First-principles data

We ran GGA-PBEsol on FeCo2Al4 (I4/mmm) and found that its bulk modulus is 161 GPa.
We ran SevenNet-l3i5 (machine-learned potential) on EuCu (P63/mmc) (remark: without LO-TO splitting) and found that its highest zone-center phonon is 226 cm-1.
We ran HSE on ordered Si1.5Ge0.5C (Cmc21, #36) and found that its electron effective mass is 0.29 m_e.
We ran LDA on Ir5Pt (P4/mmm, #123) and found that its density of states within about 0.2 eV of the Fermi level is 1.028 states/eV per atom.
When AlGa3Ge4O14 (P1, #1) is calculated with SevenNet-0 (machine-learned potential), the volume is 12.4 Å³/atom.
We ran PET-OMAD-S (machine-learned potential) on WMoSe6 (P3m1) and found that its volume is 29.9 Å³/atom.
When Pt4NiGa (Cmmm, #65) (AFM stacking of FM (110) layers) is calculated with GGA-PBEsol, the density is 17.97 g/cm³ and the mean distance to the nearest neighbour is 2.615 Å.
When NaNbWO6 (P-421m, #113) (+0.5% isotropic strain within the (001) plane) is calculated with GW (G0W0@HSE06), the calculated smallest direct gap is 4.349 eV.
When stannite-type Cu2CdSnSe4 is calculated with SevenNet-l3i5 (machine-learned potential), the volume is 25.4 Å³/atom. In experiments on Cu2CdSnSe4 (I-42m), the volume is 24.26 Å³/atom (diffraction).
We ran PET-MAD-S 1.6 (machine-learned potential) on FrRb2NbTe4 (I-42m, #121) and found that its lowest optical phonon at the zone centre (negative if imaginary) is 27.95 cm⁻¹.
When C2H8N2 (P21/c, #14) (at 3 gigapascals) is calculated with HSE06+D3, the electron effective mass is 0.59 m_e.
When Hf4MnFe3 (P4/mmm, #123) is calculated with r²SCAN, the density of states within about 0.2 eV of the Fermi level is 0.402 states/eV per atom, the spin polarisation near the Fermi level is -49.86 % and the largest spin moment on one atom is 0.832 μB.
We ran GGA-PBEsol on Fe3Co4Pd (Pm, #6) (+0.75% isotropic strain within the (001) plane) and found that its density of states within about 0.2 eV of the Fermi level is 0.880 states/eV per atom, its spin polarisation near the Fermi level is -64.61 %, its largest spin moment on one atom is 2.652 μB, its energy relative to the unstrained cell is 0.670 meV/atom and its mean in-plane stress, positive in tension is 1.123 GPa.
We ran HSE on GaSe (P63/mmc, #194) and found that its calculated band gap is 0.00 eV. Experimentally, GaSe (P-6m2) has a band gap of 1.99 eV (band-edge photoluminescence peak).
When Fe5PtCoNi3 (P4mm, #99) (+1.6% isotropic strain within the (001) plane) is calculated with PBEsol+SOC, the density of states within about 0.2 eV of the Fermi level is 0.904 states/eV per atom, the largest spin moment on one atom is 2.691 μB and the largest orbital moment on one atom, in size is 0.087 μB.
When SrPdIrAl5 (Imm2, #44) is calculated with GGA-PBEsol, the bulk modulus is 83 GPa.
When MnGe4S5 (I4, #79) (AFM stacking of FM (101) layers) is calculated with GGA-PBEsol, the calculated band gap is 0.37 eV.
We ran rVV10 on CHN5Te3 (Cc, #9) and found that its density of states within about 0.4 eV of the Fermi level is 0.222 states/eV per atom, its shear modulus (Hill average) is 7.97 GPa, its Young's modulus (Hill average) is 21.54 GPa and its Poisson's ratio (Hill average) is 0.352.
When fluorite-type SiO2 (Fm-3m, #225) is calculated with TM (remark: doubtful: it includes the strain energy of another functional's geometry), the formation energy is -1.72 eV/atom. As measured, SiO2 (α-quartz) has a formation enthalpy of -910.7 kJ/mol (298 K, assessed for consistency with phase equilibria).
When CaSiF6 (R-3, #148) (+2% strain along [0001], no Poisson relaxation) is calculated with HSE, the calculated band gap is 9.68 eV.
We ran vdW-DF on Ag2CaI4 (C2/m, #12) and found that its volume is 40.4 Å³/atom.
When Li7Cu (Cmmm, #65) is calculated with LDA, the volume is 16.2 Å³/atom.
When CsTlF2 (Amm2, #38) (lattice fixed to that of RbTlF2) is calculated with DD-r2SCANH, the calculated band gap is 5.54 eV.
We ran SevenNet-0 (machine-learned potential) on Nb6WSi (Pm-3, #200) and found that its bulk modulus is 200 GPa.